Benchmark for CsCl-type YAg

Volume: calculated: PET-MAD-S 1.6 (machine-learned potential) 23.97 Å³/atom; r²SCAN 23.82 Å³/atom; PET-OMat-S (machine-learned potential) 24.2 Å³/atom; MS2 23.59 Å³/atom; PBEsol 22.99 Å³/atom; PET-OMATPES (a learned potential that was trained on r2SCAN), at its own relaxed structure and not DFT's 23.84 Å³/atom; r2SCAN0 23.97 Å³/atom; B3LYP 24.94 Å³/atom; PBE+D3 23.16 Å³/atom; PBE0 24.19 Å³/atom; LAK 25.45 Å³/atom; HSE06 24.22 Å³/atom; LDA 22.15 Å³/atom; PBE 24.2 Å³/atom | measured: 23.70 Å³/atom (diffraction); 23.52 Å³/atom (diffraction)
Formation energy: calculated: PBE0 -0.314 eV/atom; PBE -0.35 eV/atom; r2SCAN+D4 -0.313 eV/atom; LDA -0.367 eV/atom; revTPSS -0.306 eV/atom; B3LYP -0.403 eV/atom; HSE06+D3 -0.333 eV/atom; r2SCAN0 -0.299 eV/atom; PBE+D3 -0.335 eV/atom; SCAN -0.409 eV/atom; PBEsol -0.351 eV/atom; r²SCAN -0.323 eV/atom; HSE06 -0.324 eV/atom; BLYP -0.419 eV/atom | measured: -53.6 kJ/mol, or -0.278 eV/atom (formation enthalpy)
Bulk modulus: calculated: PET-OMat-S (machine-learned potential) 63.91 GPa; optB88-vdW 71.45 GPa; WC 81.81 GPa; PBEsol 75.6 GPa; PBE 66.63 GPa; MACE-MPA-0 (machine-learned potential) 61.5 GPa; LDA 82.34 GPa; r²SCAN 72.5 GPa; PET-OMAD-S (machine-learned potential) 67.74 GPa; HSE06 67 GPa | measured: 70.1 GPa (single crystal, from measured single-crystal elastic constants)
Lattice constant a: calculated: PBEsol 3.581 Å; r2SCANh 3.629 Å; LDA 3.539 Å; PBE0 3.644 Å; rVV10 3.654 Å; RPBE 3.688 Å; r²SCAN 3.626 Å; HSE06 3.643 Å; LAK 3.709 Å; PBE+D3 3.592 Å; PBE 3.644 Å; revTPSS 3.602 Å; vdW-DF2 3.722 Å; r2SCAN0 3.633 Å | measured: 3.62 Å (CsCl type, 298 K)
Band gap: calculated: LDA 0.00 eV; BLYP 0.00 eV; mBEEF 0.00 eV; LDA (VWN) 0.00 eV; r2SCAN+D3(BJ) 0.00 eV; HSE06 0.00 eV; r2SCAN+rVV10 0.00 eV; r²SCAN 0.00 eV; PBE 0.00 eV; vdW-DF2 0.00 eV; rSCAN 0.00 eV; PBEsol 0.00 eV; PBEsol+SOC 0.00 eV; SCAN 0.00 eV | measured: 0 eV (B2 (CsCl type), a metal, no gap)
C44: calculated: PBE 34.34 GPa; r²SCAN 34.26 GPa; optB88-vdW 35.02 GPa; PBEsol 38.44 GPa; PET-OMAD-S (machine-learned potential) 35.73 GPa; PET-OMat-S (machine-learned potential) 30.7 GPa; LDA 40.31 GPa; WC 42.45 GPa; MACE-MPA-0 (machine-learned potential) 35.47 GPa | measured: 37.2 GPa (300 K, experiment quoted from Morris et al. 2004)
Superconducting temperature: calculated: isotropic Eliashberg theory in r2SCAN 0 K; isotropic Eliashberg theory in PBEsol 0 K; anisotropic Eliashberg theory in PBEsol 0 K; r²SCAN 0 K | measured: 0.33 K (B2 (CsCl type))
C11: calculated: PET-OMat-S (machine-learned potential) 96.31 GPa; MACE-MPA-0 (machine-learned potential) 92.32 GPa; PBEsol 108.2 GPa; PET-OMAD-S (machine-learned potential) 92.87 GPa; r²SCAN 106 GPa; LDA 115.6 GPa; WC 110.9 GPa; PBE 93.32 GPa; optB88-vdW 101.4 GPa | measured: 102.4 GPa (300 K, experiment quoted from Morris et al. 2004)
C12: calculated: r²SCAN 55.7 GPa; MACE-MPA-0 (machine-learned potential) 46.09 GPa; WC 67.24 GPa; optB88-vdW 56.49 GPa; PET-OMat-S (machine-learned potential) 47.71 GPa; LDA 65.7 GPa; PBEsol 58.33 GPa; PBE 53.28 GPa; PET-OMAD-S (machine-learned potential) 55.18 GPa | measured: 54 GPa (300 K, experiment quoted from Morris et al. 2004)